Calculated properties

At the PBE+D3(BJ) level, trigonal tungsten tantalum sulfide (WTaS4) (P-3m1, trigonal) shows a density of 7.540 g/cc, an average nearest-neighbour interatomic distance of 2.437 Å, a length of lattice vector a of 3.228 Å, a c lattice constant of 24.07 Å and a mean Ta-site bond distance (CN = 6) of 2.452 Å.
At the r2SCAN level, tetragonal HfSrO3 (I4/mcm, tetragonal) shows a density of 7.678 g/cc, an average nearest-neighbour interatomic distance of 2.179 Å, a length of lattice vector a of 5.733 Å, a c lattice constant of 8.267 Å and a shortest Hf nearest-neighbor distance of 2.067 Å. Experimentally, HfSrO3 (orthorhombic perovskite, Pnma) has a density of 7.6 g/cm³.
At the PBE level, cubic barium zirconium niobium oxide (Ba2ZrNbO6) (Fm-3m, cubic) shows a density of 6.341 g/cc, an average nearest-neighbour interatomic distance of 2.234 Å, a length of lattice vector a of 8.345 Å and a mean Nb-site bond distance (CN = 6) of 2.045 Å.
At the PBEsol level, orthorhombic InCsP2S6 (Imm2, orthorhombic) shows a density of 3.157 g/cc, an average nearest-neighbour interatomic distance of 2.287 Å, a length of lattice vector a of 7.130 Å, a lattice parameter b of 8.966 Å, a c lattice constant of 8.262 Å and a mean In-site bond distance (CN = 4) of 3.079 Å.
According to PBEsol, trigonal FeLi2P2Se6 (P312, trigonal) has a density of 4.395 g/cc, an average nearest-neighbour interatomic distance of 2.342 Å, a length of lattice vector a of 6.280 Å, a c lattice constant of 6.698 Å and an average distance from the Se site to the atoms in its nearest-neighbour shell of 2.215 Å.
According to PBE, CoPb2TeO6 (Fm-3m) (remark: not the ground state) has a density of 8.782 g/cc, an average nearest-neighbour interatomic distance of 2.150 Å, a length of lattice vector a of 8.078 Å and a mean Co-site bond distance (CN = 6) of 2.081 Å. Experimentally, CoPb2TeO6 (Fm-3m) has a density of 8.994 g/cm³ (cubic, single crystal, X-ray density from cell) and a = 8.005 Å (diffraction).
At the PBE level, tetragonal AgAsSe2 (P4/mmm, tetragonal) shows a density of 6.617 g/cc, an average nearest-neighbour interatomic distance of 2.729 Å, a length of lattice vector a of 3.958 Å, a c lattice constant of 5.458 Å and a mean As-site bond distance (CN = 6) of 2.776 Å.
At the PBE level, cubic tungsten gallium selenide (W4GaSe8) (F-43m, cubic) shows a density of 8.798 g/cc, an average nearest-neighbour interatomic distance of 2.476 Å, a length of lattice vector a of 10.28 Å and an average distance from the Se site to the atoms in its nearest-neighbour shell of 2.598 Å.
According to PBE+D3(BJ), trigonal niobium molybdenum rhenium sulfide (NbMo2ReS8) (P3m1, trigonal) has a density of 5.769 g/cc, an average nearest-neighbour interatomic distance of 2.412 Å, a length of lattice vector a of 3.197 Å, a c lattice constant of 23.66 Å and a mean Nb-site bond distance (CN = 6) of 2.442 Å.
According to PBE, tetragonal vanadium cobalt nickel silicide (VCoNiSi6) (I4mm, tetragonal) has a density of 4.526 g/cc, an average nearest-neighbour interatomic distance of 2.342 Å, a length of lattice vector a of 3.623 Å, a c lattice constant of 18.84 Å and a mean V-site bond distance (CN = 8) of 2.553 Å.
At the PBEsol level, rhombohedral silver lanthanum oxide (AgLaO2) (R-3m, rhombohedral) shows a density of 7.655 g/cc, an average nearest-neighbour interatomic distance of 2.458 Å, a length of lattice vector a of 3.715 Å, a c lattice constant of 15.18 Å and a mean Ag-site bond distance (CN = 6) of 2.561 Å.
According to PBEsol, rhombohedral Fe6PdSn4 intermetallic (R-3m, rhombohedral) has a density of 9.231 g/cc, an average nearest-neighbour interatomic distance of 2.529 Å, a length of lattice vector a of 5.266 Å, a c lattice constant of 20.59 Å and a mean Pd-site bond distance (CN = 2) of 2.567 Å.
According to PBE, Y2InN3 (C2/m) has a density of 6.518 g/cc, an average nearest-neighbour interatomic distance of 2.411 Å, a length of lattice vector a of 5.963 Å, a lattice parameter b of 10.31 Å, a c lattice constant of 5.898 Å and a β (conventional cell) of 109.9 deg.
According to PBEsol, orthorhombic niobium oxide (Nb2O5) (Cmmm, orthorhombic) has a density of 4.590 g/cc, an average nearest-neighbour interatomic distance of 1.930 Å, a length of lattice vector a of 3.828 Å, a lattice parameter b of 13.03 Å, a c lattice constant of 3.854 Å and a mean Nb-site bond distance (CN = 6) of 1.988 Å. When Nb2O5 (phase not stated) is measured, the density is 4.47 g/cm³ (theoretical (fully dense)).
At the PBE level, rhombohedral Ga7N3As3Bi (R3m, rhombohedral) shows a density of 5.927 g/cc, an average nearest-neighbour interatomic distance of 2.189 Å, a length of lattice vector a of 3.559 Å, a c lattice constant of 73.86 Å and a mean Bi-site bond distance (CN = 4) of 3.357 Å.
According to PBE+D3(BJ), W4S3Se5 (P3m1) (P3m1 order with 10% unlike pairs) has a density of 8.974 g/cc, an average nearest-neighbour interatomic distance of 2.483 Å, a length of lattice vector a of 3.231 Å and a c lattice constant of 25.10 Å.
According to PBE, orthorhombic tin zinc oxide (SnZn2O3) (Cmc2_1, orthorhombic) has a density of 5.794 g/cc, an average nearest-neighbour interatomic distance of 2.014 Å, a length of lattice vector a of 3.353 Å, a lattice parameter b of 19.44 Å, a c lattice constant of 5.233 Å and a mean Sn-site bond distance (CN = 4) of 2.386 Å.
At the PBEsol level, rhombohedral PbMnSTe (R3m, rhombohedral) (remark: not the ground state) shows a density of 5.436 g/cc, an average nearest-neighbour interatomic distance of 2.546 Å, a length of lattice vector a of 4.573 Å, a c lattice constant of 21.34 Å and a mean Mn-site bond distance (CN = 4) of 2.642 Å.
At the PBE+D3(BJ) level, orthorhombic W2S3Te (Imm2, orthorhombic) shows a density of 8.508 g/cc, an average nearest-neighbour interatomic distance of 2.459 Å, a length of lattice vector a of 3.238 Å, a lattice parameter b of 25.59 Å, a c lattice constant of 5.572 Å and a mean W-site bond distance (CN = 6) of 2.489 Å.
According to PBEsol, tetragonal GeInSbSe4 (I-4m2, tetragonal) has a density of 6.001 g/cc, an average nearest-neighbour interatomic distance of 2.768 Å, a length of lattice vector a of 5.613 Å, a c lattice constant of 10.98 Å and a mean In-site bond distance (CN = 6) of 2.786 Å.
At the PBE level, MoSnPt2S8 (C2/m) shows a density of 5.367 g/cc, an average nearest-neighbour interatomic distance of 2.431 Å, a length of lattice vector a of 12.16 Å, a lattice parameter b of 7.215 Å, a c lattice constant of 7.331 Å and a β (conventional cell) of 124.0 deg.
At the PBE level, tetragonal MnPdNi2 intermetallic (I4/mmm, tetragonal) shows a density of 9.083 g/cc, an average nearest-neighbour interatomic distance of 2.616 Å, a length of lattice vector a of 3.725 Å, a c lattice constant of 7.346 Å and a mean Mn-site bond distance (CN = 12) of 2.622 Å.
At the PBE level, CuNi2S4 (Fd-3m) shows a density of 4.647 g/cc, an average nearest-neighbour interatomic distance of 2.280 Å, a length of lattice vector a of 9.597 Å and a mean Ni-site bond distance (CN = 6) of 2.291 Å. In experiments on it, the density is 4.76 g/cm³ (fletcherite) and a = 9.52 Å (fletcherite).
At the PBE level, monoclinic Ta3SbO10 (Pm, monoclinic) shows a density of 6.916 g/cc, an average nearest-neighbour interatomic distance of 1.942 Å, a length of lattice vector a of 6.851 Å, a lattice parameter b of 3.876 Å, a c lattice constant of 7.770 Å and a β (conventional cell) of 106.4 deg.